First-principles data

Task: estimate the HSE06 result for Rb₂LiLuF₆ (Fm3̄m).
Answer: theoretical lowest direct bandgap 9.065 eV

Task: estimate the PBEsol result for Zr₂Mo₃Ir (R3̄m) (shear strain of +3% between the [112̄0] and [11̄00] directions).
Answer: softest optical mode frequency at q = 0 (negative if unstable) 105.1 cm⁻¹

Task: estimate the PET-OMat-S (machine-learned potential) result for CaNiPd (Imma).
Answer: heat of formation -0.45 eV atom⁻¹

Q: What does HSE06 give for Fr₂Ag₃Cl₅ (C2/m)?
A: The heat of formation is -1.18 eV atom⁻¹.

Task: estimate the PBEsol result for Mg₂Zn₃S₂Se₃ (R3m).
Answer: heat of formation -0.94 eV atom⁻¹

Task: estimate the r2SCAN result for MgTlInCl₄ (Cm).
Answer: mean interatomic distance between thallium and its 7 nearest neighbouring atoms 3.301 Å and mean interatomic distance between indium and its 7 nearest neighbouring atoms 3.266 Å

Q: What does HSE06 give for AlCl₃ (R3̄c)?
A: The maximum zone-centre phonon frequency ω_max of the modelled cell is 365.6 cm⁻¹.

Task: estimate the HSE12s result for VRuCo₂ (P4/mmm) (remark: without LO-TO splitting).
Answer: top zone-centre optical mode 294 cm⁻¹

Task: estimate the CAM-B3LYP result for KLuS2 (P-3m1).
Answer: average volume per atom 25.5 Å³ per atom
Experimentally, KLuS2 (R-3m) has a volume of 24.61 Å³/atom (301 K, diffraction).

Task: estimate the r2SCAN result for In₄AsPSb₂ (Cm) (shear strain of +3.6% between the [010] and [100] directions).
Answer: softest optical mode frequency at q = 0 (negative if unstable) 36.24 cm⁻¹

Task: estimate the PBEsol result for TiTaMg₂ (P4/mmm) (at the lattice parameters of TiTaIn₂).
Answer: magnetic moment 0.22 Bohr magnetons per atom

Q: What does r²SCAN+D3(BJ)-ATM+SOC give for MgCd₃Hg₂Se₆ (P3m1)?
A: The hole effective mass (harmonic mean over directions) is 0.130 mₑ.